Calculated properties

iridium selenide IrSe2 [Pnma] by HSE06+D3 → calculated smallest direct band-gap energy Eg,dir 1.18 eV
cesium silver telluride CsAg5Te3 [P4_2/mnm] by DFT (r2SCAN) → calculated smallest direct band-gap energy Eg,dir 0.20 eV
zirconium tin sulfide ZrSnS3 [Pnma] by HSE06+D3 → calculated smallest direct band-gap energy Eg,dir 1.28 eV [experimental value: band gap 1.21 eV (powder, optical measurement)]
fluorite-type SrCl2 by B3LYP → calculated smallest direct band-gap energy Eg,dir 7.08 eV [experimental value: band gap 7.5 eV (Cl K and L2)]
α-Co2SiO4 by PBE0 → calculated smallest direct band-gap energy Eg,dir 4.99 eV
Ag5IO6 [R-3c] by HSE06+D3 → calculated smallest direct band-gap energy Eg,dir 1.24 eV [experimental value: band gap 1.4 eV (optical)]
Ba2V4Te3O18 [C2/c], on the r2SCAN structure by HISS → calculated smallest direct band-gap energy Eg,dir 4.79 eV
Pb7O4(BO3)Br3 [C2/c], on the r2SCAN structure by HSE06 with spin-orbit coupling → calculated smallest direct band-gap energy Eg,dir 2.69 eV
BaCuTeF [P4/nmm] by PBE0 → calculated smallest direct band-gap energy Eg,dir 2.67 eV [experimental value: band gap 2.3 eV (298 K, bulk sample)]
Bi3(TeO6)(BO3) [P63] by PBE0 → calculated smallest direct band-gap energy Eg,dir 4.94 eV
brunogeierite (Fe2GeO4) by PBE+U → calculated smallest direct band-gap energy Eg,dir 1.45 eV [experimental value: optical gap 2.3 eV (spinel, single crystal, approximate, optical absorption edge)]
Bi3O4Cl [C2/c] by MS2 → calculated smallest direct band-gap energy Eg,dir 2.56 eV
lithium copper titanium sulfide LiCu3TiS4 [P-43m], at the r2SCAN geometry by r²SCANh → calculated smallest direct band-gap energy Eg,dir 2.83 eV
cubic GaMo4S8, at the r2SCAN geometry by LC-ωPBE → calculated smallest direct band-gap energy Eg,dir 5.70 eV
chalcopyrite AgGaSe2 [I-42d] by DFT-PBEsol → calculated smallest direct band-gap energy Eg,dir 0.21 eV [experimental value: band gap 1.83 eV]
tetragonal Na3SbS4 by r²SCAN0 → calculated smallest direct band-gap energy Eg,dir 4.24 eV
strontium gallium sulfide SrGa2S4 [Fddd] by HSE06+D3 → calculated smallest direct band-gap energy Eg,dir 3.98 eV
Na2CdGe2S6 [Cc], at the r2SCAN geometry by G₀W₀@r²SCAN → calculated smallest direct band-gap energy Eg,dir 4.09 eV
Th3P4-type Zr3N4, at the r2SCAN geometry by QSGW with the vertex → calculated smallest direct band-gap energy Eg,dir 1.85 eV [experimental value: band gap 1.6 eV (cubic (c-Zr3N4))]
lanthanum lutetium selenide La3LuSe6 [Pnnm], geometry optimized at the r²SCAN+rVV10 level by r²SCAN0 → calculated smallest direct band-gap energy Eg,dir 1.90 eV [experimental value: band gap 1.26 eV (powder, diffuse reflectance)]
chalcopyrite LiGaTe2 by r²SCAN0 → calculated smallest direct band-gap energy Eg,dir 3.56 eV [experimental value: band gap 2.41 eV (chalcopyrite, single crystal, 298 K)]
barium thulium copper oxide BaTm2CuO5 [Pnma] by HSE06+D3 (remark: 4f levels left out) → calculated smallest direct band-gap energy Eg,dir 3.81 eV
Pb3(B3O7)(NO3) [Pnma], on the r2SCAN structure by DD-r²SCANH with spin-orbit coupling → calculated smallest direct band-gap energy Eg,dir 5.56 eV
strontium magnesium tin selenide SrMgSnSe4 [Fdd2], geometry optimized at the r²SCAN+rVV10 level by LAK → calculated smallest direct band-gap energy Eg,dir 2.78 eV